Computed values

We ran GGA-PBEsol on Hg2Cd3S4Se (space group R3m) and found that its GH is 16.16 GPa, its E_Hill is 44.39 GPa, its stiffness matrix element C11 is 81.57 GPa, its stiffness matrix element C12 is 50.59 GPa, its stiffness matrix element C13 is 43.02 GPa and its stiffness matrix element C33 is 90.99 GPa. When MgSnSiO₅ (space group #9) is calculated with GGA-PBEsol, the theoretical bandgap is 3.13 eV. We ran PBEsol+D3 on KMgAsCl₆ (space group #149) and found that its atomic volume is 26.2 Å^3/atom. We ran r²SCAN on CsRbTeF₆ (space group #143) (+0.5% biaxial strain in the (0001) plane) and found that its lowest zone-center optical phonon frequency (negative if imaginary) is 41.66 1/cm, its average high-frequency dielectric constant is 2.353, its long-wavelength index of refraction (isotropic average) is 1.534 and its birefringence Δn (ne − no) is -0.052. When SnGe2Se6 (space group C2/c) is calculated with GLLB-SC, the average electron effective mass is 0.32 m_e. We ran DD-RSH-CAM on K₂CaIBr₃ (space group #8) and found that its theoretical minimum vertical band gap is 6.181 eV. We ran r2SCAN+D3(BJ) on KMg₄Bi₃ (space group #166) and found that its orientationally averaged effective hole mass (harmonic average) is 0.167 m_e. When hexagonal iron monogermanide (-3% biaxial strain in the (10-10) plane) is calculated with HISS (remark: doubtful), the atomic volume is 15.0 Å^3/atom. In the lab, unstrained FeGe (P213) shows a volume of 12.89 Å³/atom (diffraction). When LaMnSbO₆ (space group #149) (-3% biaxial strain in the (10-10) plane, other dimensions held) is calculated with B3PW91, the theoretical bandgap is 4.44 eV. We ran GGA-PBEsol on Sr₂RuInO₆ (space group #225) (remark: not the ground state; without LO-TO splitting) and found that its highest phonon wavenumber at q = 0 (without LO–TO splitting) is 818 1/cm. When BeCdSn₂P₄ (space group #82) is calculated with PET-OMAD-S (machine-learned potential), the GH is 33.65 GPa, the E_Hill is 86.78 GPa, the stiffness matrix element C11 is 97.14 GPa, the stiffness matrix element C12 is 53.57 GPa, the stiffness matrix element C13 is 53.72 GPa and the stiffness matrix element C33 is 102.6 GPa. When AuBC₄N₄ (space group #215) (on the lattice of CuBC4N4) is calculated with HSE, the average distance from each atom to its closest neighbor is 1.269 Å and the mean Au-site bond distance (CN = 4) is 2.047 Å. We ran HSE12s on LaLuFe2O6 (space group R32) and found that its magnetic moment is 1.00 Bohr magnetons per atom. We ran HSE on Cs₂PbI₄ (space group #12) and found that its formation energy from the elements is -1.36 eV per atom. We ran PET-OMat-S (machine-learned potential) on RbKTe5 (space group Cm) and found that its bulk modulus K is 12 GPa. We ran vdW-DF2 on Hf₂V₃Ni (space group #166) (on the lattice of Ta2V3Ni) and found that its density of states within about 0.2 eV of the Fermi energy is 1.024 states/eV per atom.